Compound  Space group  System  Functional  Atomic volume [Å3/atom]  experimental value
GaB2P3  Imm2  -  MACE-MPA-0 (machine-learned potential)  14.0  -
Sr$_{2}$NH  P$\bar{3}$m1  -  DFT (r2SCAN)  19.8  -
SiGe3C4  P-43m  -  PET-OMAD-S+D3(BJ) (machine-learned potential)  11.3  -
La2MgZnN  P4/mmm  -  DFT (r2SCAN)  22.7  -
Fe$_{6}$Ni$_{3}$SiGe$_{2}$  Imm2  -  DFT-PBEsol  11.2  -
Fe$_{3}$MnCo$_{2}$  Cmmm  -  PET-OMat-S (machine-learned potential)  11.1  -
Au$_{2}$P$_{2}$Se$_{3}$S  P1  -  r2SCAN+D3(BJ)  23.1  -
LuScAs$_{2}$O$_{8}$  I$\bar{4}$m2  -  optB88-vdW  12.4  -
InS  I4/mmm  -  r2SCAN+D3(BJ)  22.0  InS (Pnnm): volume 23.29 Å³/atom (diffraction)
PbO$_{2}$  I4/m  uniaxial strain ∥ [110]: -4.5%  CHGNet 0.3.0 (machine-learned potential)  17.8  unstrained PbO2 (P42/mnm): volume 13.87 Å³/atom (diffraction)
orthorhombic SrCuO$_{2}$  -  under biaxial strain of -1% in the (010) plane  PET-OMAD-S (machine-learned potential)  13.8  -
NbWMoSi$_{6}$  Fmm2  -  DFT-PBEsol  13.7  -